Computed values

At the LDA level, CoGe₂Ni in Pmn2₁ shows a mean atomic volume of 12 Å³/atom. At the B3LYP level, Cr₃LiO₈ in Pnnm (ferromagnetic configuration) shows a maximum local spin moment of 2.758 μ_B. At the PBE+D3(BJ) level, zincblende InSb shows an empirically estimated Vickers hardness of 3.031 GPa, a longitudinal wave speed cL in a polycrystal of 3.494 km s⁻¹, a polycrystalline shear wave velocity of 1.885 km s⁻¹ and a Debye temperature ΘD from the average sound velocity of 191.9 K. When InSb (F-43m) is measured, the Knoop hardness is 2.2 GPa, the longitudinal speed of sound is 3.59 km/s (293 K), the transverse speed of sound is 1.91 km/s (293 K) and the Debye temperature is 200 K (calorimetric, limit at 0 K). According to optB88-vdW, AuCuSn₈ in C222 (+1% biaxial (001) strain at constant perpendicular cell length) has a calculated energy band gap of 0.0 eV. At the PBE level, CN₂Zr₃ in P-3m1 (remark: doubtful) shows a mean atomic volume of 12 Å³/atom. According to r²SCAN, Al₁₂CrMoTi₂ in P4/mmm has a N(E) within ~0.4 eV of EF of 0.309 states/eV per atom, a spin polarisation of the electronic states near the Fermi level of -12.19 % and a maximum local spin moment of 2.682 μ_B. According to PBEsol, NNa₂NbO₆ in R32 has a lattice constant a of 5.570 Å, a lattice parameter c of 16.00 Å, a density of 2.883 g/cm³, an average nearest-neighbour interatomic distance of 1.674 Å, a shortest Na–X distance (X in the first shell) of 2.263 Å and a d_max from Na to its first coordination shell of 2.263 Å. At the LDA level, PbSi2C2Sn in P3m1 shows a calculated energy band gap of 0.0 eV. At the LDA level, TiSnSe4 in P2/m shows a ΔEf of -0.7 eV/atom. According to PET-OMAD-S (machine-learned potential), CsCl-type RhY has a mean atomic volume of 19 Å³/atom. Experiment gives it a volume of 19.77 Å³/atom (diffraction). According to PW91, B₂C₆Cs in Amm2 (remark: doubtful: it includes the strain energy of another functional's geometry) has a ΔEf of -0.1 eV/atom. At the PBE+U level, CsF₇MnZr in Cmcm shows a lattice constant a of 6.744 Å, a cell length b of 11.49 Å and a lattice parameter c of 8.489 Å.